Simulation summary

When Bi$_{5}$Cu$_{2}$O$_{12}$ (space group C2/m, No. 12) is calculated with DFT (r2SCAN), the lattice constant a is 12.52 angstrom, the length of lattice vector b is 6.037 angstrom and the c-axis length is 7.056 angstrom. When Fe$_{3}$Ni$_{3}$Pd$_{2}$ (space group Cmmm, No. 65) is calculated with PET-OMat-S (machine-learned potential), the volume is 12.4 Å³ per atom. When Na substituting for Sr (13-fold site) in Ba5Sr5Mg2 (space group C2/m) (1 in 15) is calculated with vdW-DF3-opt1 (remark: doubtful: it includes the strain energy of another functional's geometry), the substitutional energy is 0.22 eV. We ran r²SCAN0 on GeKLaSe$_{4}$ (space group P2$_{1}$, No. 4) and found that its calculated largest E$_{g}$ near the Fermi energy is 3.654 eV and its calculated gap between the highest occupied and lowest unoccupied levels is 3.654 eV. We ran DFT (LDA) on In2Al3P5 (space group Cm) and found that its calculated largest E$_{g}$ near the Fermi energy is 1.016 eV and its calculated gap between the highest occupied and lowest unoccupied levels is 1.016 eV. When the neutral O interstitial in CCrMn$_{2}$ (space group Cmcm, No. 63) (pure-element reservoirs, 24-atom supercell) is calculated with hybrid DFT (HSE06) (remark: doubtful: it includes the strain energy of another functional's geometry), the formation energy E$_{f}$ is -0.33 eV. When neutral antisite Y on the In sublattice in a sheet of I$_{6}$InY (calculated in a cell of 32 atoms) is calculated with HSE12s, the electron affinity is 4.44 eV. When Pb substituting for Ge in K2CdGeO4 (space group I-4) (1 in 4) is calculated with DD-RSH-CAM, the calculated largest E$_{g}$ near the Fermi energy is 5.246 eV and the calculated gap between the highest occupied and lowest unoccupied levels is 5.246 eV. We ran DFT (r2SCAN) on ordered AuIn$_{0.5}$Al$_{1.5}$ (space group P$\bar{4}$m2, No. 115) and found that its lattice constant a is 4.345 angstrom and its c-axis length is 6.173 angstrom. When Br substituting for S (site 2 of 3) in Cu2CdSiS4 (space group Pmn21) (1 in 16) is calculated with PET-OMat-S (machine-learned potential), the substitutional energy is 1.13 eV. When CdHg$_{4}$STe$_{6}$Zn$_{2}$ (space group Cm, No. 8) is calculated with PET-MAD-S 1.6 (machine-learned potential), the v$_{t}$ (polycrystal) is 1.528 km s⁻¹ and the Debye temperature Θ$_{D}$ from the average sound velocity is 161.2 K. We ran HSE12 on Sb$_{2}$SeTe$_{2}$ (space group P2/m, No. 10) and found that its calculated band gap is 0.60 eV. As measured, Sb2SeTe2 (alloy, R-3m) has a band gap of 0.42 eV (98 K, FTIR).